Computed values

Within an estimate of Ce³⁺'s light (PBEsol ΔSCF and a learned potential's force constants, scaled to measurement), Sr2Hf3O8 (space group C2/m) is found to have an estimated energy of Ce³⁺'s 5d-4f emission of 3.41 eV.